Computed values

Al3AsSb2 [#119] by DFT (PBE) -> V/N 28 A^3/atom
TiSnO4 [#4] by DFT (PBE) -> V/N 24 A^3/atom
Na5LiS6 [#38], -0.75% isotropic strain within the (001) plane by r2SCAN meta-GGA -> V/N 21 A^3/atom
Lu4AlNbO10 [#9] by SevenNet-0+D3(BJ) (machine-learned potential) -> V/N 14 A^3/atom
NaAlTe2 [#140], -1% isotropic strain within the (001) plane by DFT (PBEsol) -> V/N 27 A^3/atom
InAl2N3 [#156], uniaxially strained by +3% along [11-20] by DFT (PBE) -> V/N 13 A^3/atom
MgYAuPb [#216], +2% isotropic strain within the (001) plane by DFT (PBE) -> V/N 24 A^3/atom
Cs2HgSe [#221] by DFT (PBEsol) -> V/N 40 A^3/atom
SrSc2B2O7 [#155] by DFT (PBE) -> V/N 17 A^3/atom
3R-tungsten disulfide [#160], -2% isotropic strain within the (10-10) plane by PBE+D3(BJ) -> V/N 17 A^3/atom; vs experimental value: unstrained WS2 (R3m): volume = 17.74 Å³/atom (diffraction)
Cd4SeTe3 [R3m], at 2 GPa by PET-OMat-S+D3(BJ) (machine-learned potential) -> V/N 32 A^3/atom
MoTaW2 [#123] by SevenNet-0 (machine-learned potential) -> V/N 16 A^3/atom
Na6PBi [P-6m2], +0.75% biaxial strain in the (0001) plane by PET-OMAD-S (machine-learned potential) -> V/N 27 A^3/atom
iron(II) oxide [#131] by MACE-MPA-0 (machine-learned potential) (remark: not the ground state) -> V/N 13 A^3/atom; vs experimental value: FeO (R-3m): volume = 10.05 Å³/atom (10 K, diffraction)
Ru4GeSi3 [#146] by MACE-MPA-0 (machine-learned potential) -> V/N 14 A^3/atom
TiTa2Nb2N5 [#12], +3% isotropic strain within the (010) plane by SevenNet-0 (machine-learned potential) -> V/N 11 A^3/atom